DFT results

formula & symmetry & system & functional & remark & result & experimental value \\
\hline
Cs₂Ba₄Hf₃Ta₂O₁₆ & I4/mmm, no. 139 & - & r2SCAN & - & volume 15.5 A^3/atom & - \\
Cs₃ScTe₃ & C2/m, no. 12 & - & r²SCAN+rVV10 & - & volume 48.7 A^3/atom & - \\
NaTaTe2 & P63/mmc & elements: metals & r²SCAN+rVV10 & - & formation energy of the most stable exchange antisite pair 5.26 eV & - \\
Ti₂Ru₄SnGe & P4/mmm, no. 123 & (100)-oriented surface & r2SCAN & may be polar & surface energy 2.29 J/m² & - \\
Hf₃Ni₃Sb₄ & I4̄3d, no. 220 & - & r2SCAN & - & bulk modulus B_0 134 GPa & - \\
Cs8(SH)4(SeH)3F & Pm & (001) surface & r²SCAN+rVV10 & perhaps lowered by a distortion & surface energy 0.29 J/m² & - \\
Ba6Bi4O & P4/mnc & - & r²SCAN+rVV10 & - & volume 38.9 A^3/atom & - \\
K₃Cu₂Au₁₁ & C2/m, no. 12 & - & r2SCAN & - & volume 20.6 A^3/atom & - \\
Ca₂Mg₂ThGe₃O₁₂ & Ibca, no. 73 & - & r2SCAN & - & volume 12.3 A^3/atom & - \\
GaVO4 & I-43d & - & HSE06 & - & theoretical bandgap 5.32 eV & - \\
Cs2K3Mg4F13 & I4/mmm & - & r²SCAN+rVV10 & - & E_f -3.55 eV per atom & - \\
LiY2SbO6 & P21/c & ion: Cu, by: interstitial, directions: 1 & a learned potential (on structures that it relaxed and DFT didn't) & - & MLFF-predicted migration energy E_m of Cu_i along the easiest route 1.49 eV & - \\
H₃P₅O₉ & P1̄, no. 2 & - & r2SCAN & - & magnetization M 0.00 μB/atom & - \\
alpha-germanium(IV) nitride & - & - & a calculation of effective masses (r²SCAN on HSE06's structure, without spin-orbit coupling) & - & conduction-band density of states effective mass 0.26 m_0; hole density-of-states effective mass 5.96 m_0; avg. m_h* 1.48 m_0; smallest splitting between the lowest and next conduction bands near the conduction band minimum 1.54 eV; m*_e along the lightest axis 0.26 m_0; m*_e along the heaviest axis 0.27 m_0 & - \\
Ni2RuRe3O11F & Cm & - & r2SCAN & - & E_f -1.53 eV per atom & - \\
YCo4Si & Cmmm & - & r2SCAN & - & maximum on-site magnetic moment 1.85 μB; net magnetization 0.00 T; abs(P(E_F)) 0.00 %; E(lowest non-FM order) − E(FM) -6 meV per magnetic atom & YCo4Si (alloy, P6/mmm): saturation moment per atom = 0.4491 μB (5 K, SQUID saturation magnetisation); YCo4Si (hexagonal CaCu5-type, P6/mmm): ordered moment = 0.56 μB (for Co, 5 K, powder neutron diffraction) \\
HfNi₂Cu₄Ga₆ & Immm, no. 71 & - & PBEsol & - & magnetization M 0.00 μB/atom & - \\
LiTlBa2Mg4Cr2O8(PO4)4 & R3 & - & r²SCAN+rVV10 & - & shear modulus 44 GPa; tensile modulus 108 GPa & - \\
orthorhombic zinc silicon nitride & Pna2₁, no. 33 & boron atom occupying a silicon lattice site & r²SCAN, against HSE06's band edges & - & E_C − E_D 4.12 eV; B acceptor level above the valence band maximum 1.02 eV; depth of the defect's deepest level from the nearer band edge 1.02 eV & - \\
CuNbF₈ & P2₁, no. 4 & - & r²SCAN+rVV10 & - & density 3.97 g/cm^3; energy above the lowest-energy combination of other phases 15 meV/atom; cohesive energy E_c 4.48 eV per atom & - \\
PdSc₁₅O₁₆(SeO₃)₈ & P1, no. 1 & - & r2SCAN & - & volume 13.4 A^3/atom & - \\
Ba5TaMo4O9F21 & P1 & - & r2SCAN & - & self-trapping energy E_ST of a hole 1.43 eV; STH level depth 3.30 eV & - \\
CoRh₂Zn & Fm3̄m, no. 225 & - & OFR2 & - & maximum on-site magnetic moment 2.32 μB; net magnetization 0.84 T; abs(P(E_F)) 83 %; E(lowest non-FM order) − E(FM) 136 meV per magnetic atom & - \\
chalcopyrite CuGaSe2 & I-42d & - & r2SCAN & - & ε_elec from r2SCAN 9.61 & electronic permittivity = 7.3 (chalcopyrite, from refractive index squared) \\